DFT results

LuPd2Sn in Fm-3m; PET-OMAD-S (machine-learned potential); polycrystalline longitudinal sound velocity 3.739 km/s; polycrystalline shear wave velocity 1.640 km/s; elastic Debye temperature θ_D 209.8 K [measured: Debye temperature 246 K (cubic L21 Heusler, ceramic, calorimetric, relaxation calorimetry)]
La4Bi3Sb in Pm-3m; PET-OMAD-S (machine-learned potential); highest phonon frequency at q = 0 for the cell used in the calculation 97.92 1/cm; enthalpy of mixing ΔH_mix from the Fm-3m end members LaSb and LaBi -2.495 meV atom⁻¹